{"compound": "cubic RbBH4", "space_group": "F-43m", "method": "optB86b-vdW", "energy of formation [eV/atom]": -0.42, "lab value": "RbBH4 (Fm-3m): formation enthalpy -59 kcal/mol"}
{"compound": "wurtzite BeO", "method": "vdW-DF-cx", "energy of formation [eV/atom]": -2.87, "lab value": "formation enthalpy -609.4 kJ/mol (bromellite, 298.15 K)"}
{"compound": "corundum-type O3Ti2", "method": "DFT (PBEsol)", "energy of formation [eV/atom]": -3.01, "lab value": "formation enthalpy -1520.8 kJ/mol (298 K)"}
{"compound": "wittichenite BiCu3S3", "method": "r²SCAN0", "energy of formation [eV/atom]": -0.40, "lab value": "formation enthalpy -209.9 kJ/mol (powder, 298 K, EMF with solid electrolyte)"}
{"compound": "P2Se5", "space_group": "#14", "method": "r²SCAN+D4", "energy of formation [eV/atom]": -0.03}
{"compound": "orthorhombic GeS2", "space_group": "Fdd2", "method": "optB88-vdW", "energy of formation [eV/atom]": -0.34, "lab value": "GeS2 (phase not stated): formation enthalpy -125.4 kJ/mol (298 K)"}
{"compound": "α-CuN3", "method": "DFT (r2SCAN)", "energy of formation [eV/atom]": 0.59, "lab value": "formation enthalpy 67.23 kcal/mol, or 0.7288 eV/atom"}
{"compound": "Heusler Co2MnSi", "method": "DFT (LDA)", "energy of formation [eV/atom]": -0.41, "lab value": "formation enthalpy -169 kJ/mol (at 298 K, by direct synthesis calorimetry)"}
{"compound": "O20P5Rb3Ti3", "space_group": "#29", "method": "B3LYP", "energy of formation [eV/atom]": -2.74}
{"compound": "Cu3LiS4Ti", "space_group": "#215", "method": "PBE+D3", "energy of formation [eV/atom]": -0.82}
{"compound": "sulvanite Cu3VS4", "space_group": "P-43m", "method": "DFT (PBE)", "energy of formation [eV/atom]": -0.62}
{"compound": "AlCaN3Si", "space_group": "#9", "method": "OFR2", "energy of formation [eV/atom]": -1.40}